Calculated properties

BaSiO3 [P212121], V substituting for Si, 1 in 8
functional: r2SCAN+rVV10
cell spin magnetic moment: 1 μB
largest local spin magnetic moment μ_spin: 0.769 μB

tetragonal F₂Rb [I4/mmm], Rb-site Sr, 1 in every 8 substituted
functional: HISS
DOS within ~0.4 eV of EF: 0.795 states/eV per atom

monoclinic CuGeHf₂ [P2₁/m]
functional: HSE06 hybrid DFT
DOS within ~0.2 eV of EF: 0.577 states/eV per atom

Cs2Li3I5 [C2/m], Te substituting for I (3-fold site), 20% Te
functional: HSE12
theoretical largest energy gap near the Fermi level: 2.545 eV
theoretical occupied-unoccupied gap: 1.797 eV
cell spin magnetic moment: 1 μB
largest local spin magnetic moment μ_spin: 0.576 μB

monoclinic PbPd₇Sn₇ [Pm]
functional: r2SCAN meta-GGA
mass per unit volume: 9.682 g/cm^3
average distance from each atom to its closest neighbor: 2.730 angstrom
unit-cell parameter a: 5.618 angstrom
cell length b: 4.219 angstrom
c-axis lattice parameter: 13.19 angstrom
angle β between the conventional lattice vectors a and c: 102.1 °

(110)-oriented orthorhombic CdCu₂S₂SiTe₂ surface [Fmm2], film 8.6 angstroms in thickness
functional: r2SCAN meta-GGA
E_vac − E_CBM: 4.8 eV

(0001)-oriented rhombohedral CuFeO₃ surface [R-3], film 4.5 angstroms in thickness
functional: r2SCAN meta-GGA
remark: not the ground state
largest local spin magnetic moment μ_spin: 2.032 μB

Sr4CaTe5 [I4/mmm]
functional: DFT (PBEsol)
bulk elastic modulus: 36 GPa

monoclinic Hg₂Se₅Zn₃ [Cm], neutral Se vacancy (site 2 of 5), 30-atom host supercell, chemical potentials taken from the elemental phases
functional: DFT (PBEsol)
defect formation energy: 1.4 eV

(010)-oriented orthorhombic Au₃Bi₂Mg₈ surface [Cmmm], film 7.3 angstroms in thickness
functional: r2SCAN meta-GGA
average distance from each atom to its closest neighbor: 2.782 angstrom
film thickness (nucleus to nucleus): 7.024 angstrom
min. internuclear distance: 2.748 angstrom

tetragonal Mg₄Zn₅Zr [P4/mmm]
functional: r2SCAN+D3(BJ)
remark: doubtful
DOS within ~0.2 eV of EF: 0.302 states/eV per atom

cubic Co₆NbTi [Fm-3m], neutral Co vacancy, 32-atom host supercell, chemical potentials taken from the elemental phases
functional: HSE06 hybrid DFT
remark: doubtful: it includes the strain energy of another functional's geometry
defect formation energy: -7.1 eV

tetragonal O₄V₂Zn [I4₁/amd], Zn-site Pd, 1 in every 4 substituted
functional: r2SCAN meta-GGA
remark: not the ground state; doubtful: the cells may differ in a second way, such as a distortion that only some of them made, so their differences needn't come from the stated change
DOS within ~0.4 eV of EF: 0.463 states/eV per atom

ZrTiPt2Si2 [Pmc21]
functional: HSE06 hybrid DFT
DOS within ~0.4 eV of EF: 0.182 states/eV per atom

KFeCl4 [P21/c], (001) surface, 14.6 Å film
functional: DFT-LDA
net spin moment: 0.8 μB/atom

cubic IrMn₄Pt₃Sn₄ [P-43m]
functional: PBEsol+DMFT
maximum long-time d-shell magnetic moment in the paramagnetic phase: 3.874 μB
largest instantaneous d-shell magnetic moment: 3.983 μB

(11-20)-oriented MAX-phase AlCHf₂ surface, film 8.1 angstroms in thickness
functional: HSE12
DOS within ~0.2 eV of EF: 0.442 states/eV per atom

Hf6FeSe2 [P31m], neutral Hf vacancy (14-fold site), 27-atom cell
functional: r2SCAN meta-GGA
remark: doubtful: a label or description may not fit the structure that was computed
mean outward NN displacement Δr around the defect: -0.252 angstrom

Ni3Cu4 [R3m]
functional: EAM (force field)
Voigt–Reuss–Hill shear modulus: 68.40 GPa
Hill Young's modulus EH: 176.4 GPa
single-crystal elastic constant C11: 258.6 GPa
single-crystal elastic constant C12: 95.12 GPa
single-crystal elastic constant C13: 71.38 GPa
single-crystal elastic constant C33: 263.2 GPa

rhombohedral GaS [R-3m]
functional: HSE06+D3
unit-cell parameter a: 3.592 angstrom
c-axis lattice parameter: 23.72 angstrom
observed: a = 3.605, c = 23.45 Å (3-layer polytype, powder X-ray diffraction)

(100)-oriented tetragonal AuCsH₃ surface [I4/mmm], film 6.2 angstroms in thickness
functional: r2SCAN meta-GGA
E_vac − E_CBM: 1.6 eV

monoclinic Ag₂Al₂STe₃ [C2]
functional: r2SCAN meta-GGA
hole effective mass (harmonic mean over directions): 0.351 m_e
Voigt–Reuss–Hill shear modulus: 18.10 GPa
Hill Young's modulus EH: 48.50 GPa
νH: 0.340
polycrystalline longitudinal sound velocity: 3.834 km/s
transverse elastic wave velocity in the polycrystal: 1.889 km/s

(100)-oriented monoclinic In₂Nb₅ surface [C2/m], film 9.9 angstroms in thickness
functional: GAM
remark: doubtful: it includes the strain energy of another functional's geometry
surface energy per unit area: 2.4 J m-2

monoclinic N₄Ta₃W [C2]
functional: TM
remark: doubtful: it includes the strain energy of another functional's geometry
WN–TaN mixing energy (I41md endmembers as reference): 6.336 meV atom⁻¹